{"formula": "Sn₆GeO₈", "sg": "F4̄3m, cubic", "xc": "HSE", "computed band-gap energy [eV]": 2.15}
{"formula": "Cd₃RhK", "sg": "Imma, orthorhombic", "xc": "r²SCAN", "computed band-gap energy [eV]": 0.00}
{"formula": "PtAgPS₂", "sg": "Cmc2₁, orthorhombic", "xc": "HSE", "computed band-gap energy [eV]": 0.91}
{"formula": "Zn₇MgSe₈", "sg": "F4̄3m, cubic", "xc": "r²SCAN", "computed band-gap energy [eV]": 1.95}
{"formula": "InBiO₂", "sg": "R3̄m, rhombohedral", "xc": "HSE", "computed band-gap energy [eV]": 0.00}
{"formula": "Bi2SnSe4", "sg": "R-3m", "xc": "HSE", "computed band-gap energy [eV]": 0.74}
{"formula": "spiroffite (Mn₂Te₃O₈)", "xc": "HSE", "computed band-gap energy [eV]": 3.93}
{"formula": "Al₂GaN₃", "sg": "Cm, monoclinic", "xc": "DD-r2SCANH with spin-orbit coupling", "computed band-gap energy [eV]": 5.57, "experimental value": "Al2GaN3 (alloy, P63mc): band gap = 4.87 eV (film, optical transmittance and reflectance)"}
{"formula": "MnZnTe₂", "sg": "R3m, rhombohedral", "xc": "HSE", "computed band-gap energy [eV]": 2.32, "experimental value": "MnZnTe2 (alloy, F-43m): optical gap = 2.0 eV (UV-vis-NIR absorption edge)"}
{"formula": "Al₄Ga₁₂P₁₅N", "sg": "R3m, rhombohedral", "case": "start: r²SCAN", "xc": "GW (G0W0 from r2SCAN)", "computed band-gap energy [eV]": 2.10}
{"formula": "Nb₁₆PbSr₇O₃₂", "sg": "Cm, monoclinic", "xc": "r2SCANh", "computed band-gap energy [eV]": 1.24}
{"formula": "CaZn2", "sg": "P63/mmc", "xc": "r²SCAN", "computed band-gap energy [eV]": 0.00}
{"formula": "CuLaBaSe₃", "sg": "Pnma, orthorhombic", "xc": "HSE", "computed band-gap energy [eV]": 1.66}
{"formula": "SnGa₄C₄", "sg": "P6₃mc, hexagonal", "xc": "HSE", "computed band-gap energy [eV]": 1.34}
{"formula": "ZrPbTl₂Se₄", "sg": "C2/c, monoclinic", "xc": "HSE06 with spin-orbit coupling", "computed band-gap energy [eV]": 0.81}
{"formula": "Ga₃InO₆", "sg": "P1̄, triclinic", "xc": "DD-RSH-CAM with spin-orbit coupling", "computed band-gap energy [eV]": 5.24, "experimental value": "(In0.25Ga0.75)2O3 (alloy): band gap = 4.55 eV (film)"}
{"formula": "CuAg₂PS₄", "sg": "Pmn2₁, orthorhombic", "xc": "HSE", "computed band-gap energy [eV]": 2.18}
{"formula": "SrAg2SiSe4", "sg": "I222", "xc": "HSE", "computed band-gap energy [eV]": 0.97}
{"formula": "Ga₂MgTe₄", "sg": "I4̄, tetragonal", "xc": "HSE", "computed band-gap energy [eV]": 2.18}
{"formula": "baddeleyite-type niobium(V) oxynitride", "xc": "HSE", "computed band-gap energy [eV]": 2.82, "experimental value": "NbON (P21/c): optical gap = 2.1 eV (at an unstated temperature, on a film)"}
{"formula": "In₁₂P₁₂ClF₇₁", "sg": "Cm, monoclinic", "xc": "HSE", "computed band-gap energy [eV]": 5.64}
{"formula": "CdAg₂GeTe₃Se", "sg": "Cm, monoclinic", "xc": "HSE", "computed band-gap energy [eV]": 0.56}
{"formula": "Mg₂SeS", "sg": "P4̄m2, tetragonal", "xc": "HSEsol", "computed band-gap energy [eV]": 3.74}
{"formula": "SnIn₂ZnN₄", "sg": "Pmn2₁, orthorhombic", "xc": "HSE", "computed band-gap energy [eV]": 0.99}